triclinic LiBe3BO5 (No. 1) was studied in DFT (PBEsol), where its calculated Eg (direct) equals 7.59 eV.
Within HSE06 hybrid DFT, orthorhombic S2Br2 (No. 41) is found to have a calculated Eg (direct) of 3.14 eV.
orthorhombic SbSeBr (No. 62) was studied in HSE06 hybrid DFT, where its calculated Eg (direct) equals 2.11 eV.
Within r2SCAN meta-GGA, monoclinic Mg2Al2O5 (magnesium aluminum oxide) (No. 4) is found to have a calculated Eg (direct) of 4.64 eV.
Within r2SCAN meta-GGA, orthorhombic InO(OH) (No. 31) is found to have a calculated Eg (direct) of 2.55 eV. Measurements on it find an optical gap of 3.7 eV (at an unstated temperature, by diffuse reflectance, on a powder).
Within HSE06 hybrid DFT, trigonal Al2TiSnO6 (aluminum titanium tin oxide) (No. 147) is found to have a calculated Eg (direct) of 3.41 eV.
Within r2SCAN+U, tetragonal FeCr2O4 is found to have a calculated Eg (direct) of 1.98 eV. As measured, FeCr2O4 (Fddd) has a band gap of 2.5 eV (single crystal, 10 K, optical conductivity onset from reflectivity).
orthorhombic SrGeO3 (No. 19) was studied in DFT (PBE), where its calculated Eg (direct) equals 3.49 eV. Experiment gives SrGeO3 (cubic perovskite, Pm-3m) a smallest direct gap of 3.5 eV.
RbLi2Sb (Fm-3m) was studied in HSE06 hybrid DFT, where its calculated Eg (direct) equals 2.12 eV.
monoclinic Y4N2SeS2 (No. 12) was studied in HSE06 hybrid DFT, where its calculated Eg (direct) equals 2.34 eV.
Within HSE06 hybrid DFT, Cu2SiS3 (Cmc21) is found to have a calculated Eg (direct) of 2.63 eV. As measured, Cu2SiS3 (Cc) has a band gap of 2.56 eV (powder).
Within r2SCAN+U, monoclinic CrF4 (chromium fluoride) (No. 9) is found to have a calculated Eg (direct) of 0.97 eV.
trigonal InHfSe3 (indium hafnium selenide) (No. 164) was studied in HSE06 hybrid DFT, where its calculated Eg (direct) equals 2.05 eV.
orthorhombic KAlH4 (potassium aluminum hydride) (No. 62) was studied in r2SCAN meta-GGA, where its calculated Eg (direct) equals 5.55 eV.
Within r2SCAN meta-GGA, trigonal La4O5 (lanthanum oxide) (No. 164) is found to have a calculated Eg (direct) of 0.48 eV.
wolframite-type GaTaO4 was studied in r2SCANh, where its calculated Eg (direct) equals 5.20 eV, its ρ_calc equals 8.28 g/cm³ and its energy relative to competing phases equals -17 meV atom⁻¹.
monoclinic KBPO4F (No. 9) was studied in HSE06 hybrid DFT, where its calculated Eg (direct) equals 8.70 eV.
Within HSE06 hybrid DFT, tetragonal CaHgF4 (calcium mercury fluoride) (No. 123) is found to have a calculated Eg (direct) of 4.46 eV.
SrCaSi2N4 (P21) was studied in r2SCAN meta-GGA, where its calculated Eg (direct) equals 4.31 eV.
Tl2Hg3Se3S (Cc) was studied in HSE06+D3, where its calculated Eg (direct) equals 1.98 eV, its ρ_calc equals 9.06 g/cm³ and its energy relative to competing phases equals 0 meV atom⁻¹.
Cs3BiO4 (P-421c) was studied in DFT (PBE), where its calculated Eg (direct) equals 1.84 eV.
Within HSE06 hybrid DFT, monoclinic B2SeS2 (No. 11) is found to have a calculated Eg (direct) of 2.53 eV.
LaAlF6 (Fm-3m) was studied in r2SCAN meta-GGA, where its calculated Eg (direct) equals 7.24 eV.
Within r2SCAN+U, rhombohedral Ni2O3 (nickel oxide) (No. 148) is found to have a calculated Eg (direct) of 0.74 eV.
Within r2SCAN meta-GGA, tetragonal Cs2HgPdF6 (cesium mercury palladium fluoride) (No. 139) is found to have a calculated Eg (direct) of 1.52 eV.
Within HSE06 hybrid DFT, Tl2SeO3 (Cm) is found to have a calculated Eg (direct) of 3.95 eV.
tetragonal KMo2F7 (potassium molybdenum fluoride) (No. 139) was studied in r2SCAN+U, where its calculated Eg (direct) equals 3.60 eV.
Within HSE06 hybrid DFT, rhombohedral CuMgScS3 (copper magnesium scandium sulfide) (No. 160) is found to have a calculated Eg (direct) of 1.78 eV and a ρ_calc of 3.45 g/cm³.
Within HSE06 hybrid DFT, monoclinic KPrPdO3 (potassium praseodymium palladium oxide) (No. 12) (remark: 4f levels left out) is found to have a calculated Eg (direct) of 2.64 eV.
Within HSE06 hybrid DFT, Ba7O4I6 (C2/m) is found to have a calculated Eg (direct) of 2.76 eV.
Within r2SCANh, triclinic NaAs3O4Cl2 (No. 1) is found to have a calculated Eg (direct) of 4.66 eV and a ρ_calc of 2.98 g/cm³.
ZnIn2I4 (P21) was studied in HSE06 hybrid DFT, where its calculated Eg (direct) equals 2.81 eV.